Simulation summary

We ran r²SCAN on Ca2SbH2 in I4/mmm and found that its net moment is 0.0 μB/atom.

When Li2GeO3 in Cmc2_1 is calculated with HSE06, of the electrons alone, at long wavelengths, the birefringence is 0.031 and the refractive index is 1.660. In the lab, Li2GeO3 (Cmc21) shows a refractive index of 1.73 (orthorhombic, at 589 nm).

When alpha-HfNCl is calculated with HSE06, the calculated least direct gap is 3.28 eV. Experiment gives HfNCl (R-3m) a smallest direct gap of 4.0 eV (powder, optical spectroscopy).

When YOI in P4/nmm is calculated with HSE06, the calculated least direct gap is 4.77 eV.

When HfBeSi in P6_3/mmc is calculated with isotropic Eliashberg theory in PBEsol, the superconducting temperature by isotropic Eliashberg theory is 0.0 K.

We ran r²SCAN on K2Zn(CO3)2 in R-3m and found that its volume is 12 Å³/atom.

When KSbSe2 in C2/c is calculated with r2SCAN+rVV10, the net moment is 0.0 μB/atom.

We ran r²SCAN on AgZn3 in P6_3/mmc and found that its volume is 15 Å³/atom.

We ran GGA-PBEsol on GaAl3 in Pm-3m and found that its rise of pressure for each kelvin at fixed volume and 300 K by PBEsol is 5.22 MPa/K.

When Ca2BiH2 in I4/mmm is calculated with r²SCAN, the net moment is 0.0 μB/atom.

We ran r²SCAN on SrZnAl3 in I4mm and found that its shear modulus is 49 GPa and its Young's modulus is 116 GPa.

We ran r²SCAN on BaPtIn3 in I4mm and found that its energy of formation is -0.7 eV/atom.

When inverse perovskite Ti3AlN is calculated with r²SCAN, the energy of formation is -1.0 eV/atom.

When Heusler Pd2HfAl in Fm-3m is calculated with PBEsol, at 300 K with vibrations, the volume at 300 K with vibrations by PBEsol is 16.24 Å³ per atom.

When Pt5TlSi in P4/mmm is calculated with r²SCAN, the energy of formation is -0.4 eV/atom.

When YCuSe2 in R3m is calculated with r²SCAN, the highest zone-centre line's slope with pressure is 5.16 cm⁻¹ per GPa, the highest zone-centre line's Grüneisen parameter is 1.42, the highest Raman-active line's slope with pressure is 5.16 cm⁻¹ per GPa, the least Grüneisen parameter of a zone-centre line above 50 cm⁻¹ is 1.02, the bulk modulus under hydrostatic pressure is 65 GPa and the highest vibration at Γ, without the longitudinal shift is 235 cm⁻¹.